Computed values

Q: What does mBEEF give for cubic scandium phosphide (Pm-3m)?
A: The average volume per atom is 17.6 Å^3/atom.
Experiment gives ScP (Fm-3m) a volume of 18.74 Å³/atom (diffraction).